Calculations on VWSi$_4$ (space group C2/m) with DFT (PBE) yield a volume per atom of 13.3 A^3/atom.

With SevenNet-0 (machine-learned potential), we obtain for magnetite (Fe3O4) (space group Fd-3m) (-1.6% biaxial strain in the (001) plane) an energy relative to the unstrained structure of 2.283 meV atom⁻¹ and a direction-averaged in-plane stress σ$_{ip}$ (positive for tension) of -2.072 GPa.

Calculations on HfTiSi$_2$ (space group Pmn2$_1$) (+1% uniaxial strain along [100]) with SevenNet-0 (machine-learned potential) yield an energy relative to the unstrained structure of 0.587 meV atom⁻¹ and a uniaxial stress (+ tensile, − compressive) of 1.185 GPa.

With DFT (PBEsol), we obtain for magnesium germanium diphosphide (MgGeP$_2$) (space group Pna2$_1$) a volume per atom of 22.0 A^3/atom.

Calculations on Al3N2P (space group Amm2) with r²SCAN+D3(BJ) yield a heat of formation of -0.35 eV atom⁻¹.

Calculations on diantimony tritelluride (Sb$_2$Te$_3$) (space group Pnma) (+2.4% uniaxial strain along [001], other dimensions held) with HSE06@PBE yield a theoretical electronic band gap of 0.77 eV. Measurements on unstrained Sb2Te3 (R-3m) find a band gap of 0.28 eV.

Calculations on Ga$_5$Al$_3$Se$_6$S$_2$ (space group P3m1) (+1% biaxial strain in the (0001) plane) with SevenNet-0+D3(BJ) (machine-learned potential) yield a volume per atom of 24.4 A^3/atom.

Calculations on Be$_2$YN$_2$Cl (space group P$\bar{6}$m2) with DFT-LDA yield a theoretical electronic band gap of 0.94 eV.

With DFT (PBEsol), we obtain for Pb$_2$SnS$_2$Te (space group Immm) (-4.5% biaxial strain in the (001) plane, other dimensions held) an energy relative to the unstrained structure of 48.20 meV atom⁻¹ and a direction-averaged in-plane stress σ$_{ip}$ (positive for tension) of -6.724 GPa.

Calculations on Cu (space group Fm-3m) with WC yield a volume per atom of 11.2 A^3/atom. In the lab, it shows a volume of 11.81 Å³/atom (diffraction).

With DFT-LDA, we obtain for ferrous telluride (FeTe) (space group Cmme) (+2.4% biaxial strain in the (001) plane, other dimensions held) a net magnetization of 0.00 μB/atom.

Calculations on MgZnO$_2$ (space group R$\bar{3}$m) with DFT (PBEsol) (remark: without LO-TO splitting) yield a highest phonon wavenumber at q = 0 (without LO–TO splitting) of 614 cm^-1.

Calculations on CoPd (space group R$\bar{3}$m) with r2SCAN meta-GGA yield a net magnetization of 1.13 μB/atom. When CoPd (alloy, Fm-3m) is measured, the saturation moment per atom is 1.165 μB (magnetic induction).

Calculations on Al$_2$Rh (space group P4/mmm) with PET-OMat-S (machine-learned potential) yield a volume per atom of 16.9 A^3/atom.

Calculations on Sn$_3$Ge$_3$Pb$_4$ (space group Imm2) with DFT (PBE) yield a volume per atom of 35.4 A^3/atom.

Calculations on wurtzite SiGe (space group P63mc) with DFT (PBE) (remark: without LO-TO splitting) yield a highest phonon wavenumber at q = 0 (without LO–TO splitting) of 398 cm^-1. In experiments on Si0.5Ge0.5 (diamond-type random alloy, Fd-3m), the highest zone-centre phonon is 490 cm⁻¹ (film, 300 K, Raman scattering).

Calculations on LiFe6In3Sb3 (space group P-6m2) with DFT (PBE) yield a theoretical electronic band gap of 0.00 eV.

With PET-OMat-S (machine-learned potential), we obtain for BiS2 (space group P63/mmc) (remark: doubtful: it includes the strain energy of another functional's geometry) a heat of formation of 0.11 eV atom⁻¹.

With PET-MAD-S 1.6 (machine-learned potential), we obtain for Sc$_2$InAlN$_4$ (space group I$\bar{4}$m2) a volume per atom of 11.0 A^3/atom.

With DFT (PBE), we obtain for WCS (space group C2/m) (at 2.5 GPa) a near-Fermi-level density of states (DOS, window half-width ≈ 0.2 eV) of 0.411 states/eV per atom.

With DFT (PBE), we obtain for PdNi$_7$ (space group Pmmm) (+0.75% biaxial strain in the (001) plane) a volume per atom of 11.6 A^3/atom.

With DFT (PBE), we obtain for Pb2SnTiO6 (space group Fm-3m) (remark: doubtful: the cell is unstable against strain in DFT) an isotropic aggregate V$_P$ of 4.971 km/s, a v$_t$ (polycrystal) of 2.119 km/s and a Debye temperature from elastic constants of 301.2 K.

Calculations on Ge$_2$BiSbTe$_5$ (space group R3m) (at 1.5 GPa) with rev-vdW-DF2 yield a unit-cell edge length a of 4.216 angstrom, a cell length c of 52.66 angstrom, a ρ$_{calc}$ of 6.846 g/cm^3, an average nearest-neighbor distance of 2.956 angstrom, a minimum first-shell coordination distance d$_{min}$ of Ge of 2.822 angstrom and a longest Ge–X distance (X = first-shell neighbor) of 2.829 angstrom.

Calculations on CdZnS$_2$ (space group P$\bar{4}$m2) (-4.5% biaxial strain in the (001) plane, other dimensions held) with DFT (PBE) yield a lowest zone-center optical phonon frequency (negative if imaginary) of 55.15 cm^-1, a mean electronic dielectric constant ε$_∞$ of 6.055 and a long-wavelength refractive index n$_∞$ averaged over polarisation directions of 2.461.

Calculations on cubic caesium hexafluoroaluminate with DFT (PBEsol) yield an ε(0) of 12.2.

Calculations on TiNb$_3$Si$_2$C$_6$ (space group P3m1) with DFT-LDA yield a theoretical electronic band gap of 0.00 eV.

With GW (G₀W₀@PBE), we obtain for magnesium telluride (MgTe) (space group Fm$\bar{3}$m) (+1.5% biaxial strain in the (001) plane) a theoretical minimum direct energy gap of 2.986 eV. As measured, unstrained MgTe (F-43m) has a band gap of 3.5 eV (quoted in the Experimental column of Table 1).

Calculations on Ba$_2$PbTiO$_6$ (space group P4mm) with DFT (PBE) yield a Hill shear modulus of 63.53 GPa, a Young's modulus (Voigt–Reuss–Hill average) of 158.1 GPa, an elastic modulus C$_{11}$ of 228.2 GPa, an elastic modulus C$_{12}$ of 70.25 GPa and an elastic modulus C$_{13}$ of 62.17 GPa.

With DFT (PBEsol), we obtain for wurtzite boron nitride (+1.5% uniaxial strain along [11-20]) a volume per atom of 5.9 A^3/atom. In the lab, unstrained BN (F-43m) shows a volume of 5.91 Å³/atom (diffraction).

With DFT (PBEsol), we obtain for Ta3PtSi4 (space group Pm) (+1% biaxial strain in the (001) plane) a theoretical electronic band gap of 0.00 eV.

Calculations on AlB$_3$P$_4$ (space group Amm2) with DFT-LDA yield a theoretical electronic band gap of 0.42 eV.

With PET-OMat-S (machine-learned potential), we obtain for ThGeSe (space group I4/mmm) (+2.4% uniaxial strain along [100], other dimensions held) an energy relative to the unstrained structure of 6.863 meV atom⁻¹ and a uniaxial stress (+ tensile, − compressive) of 3.664 GPa.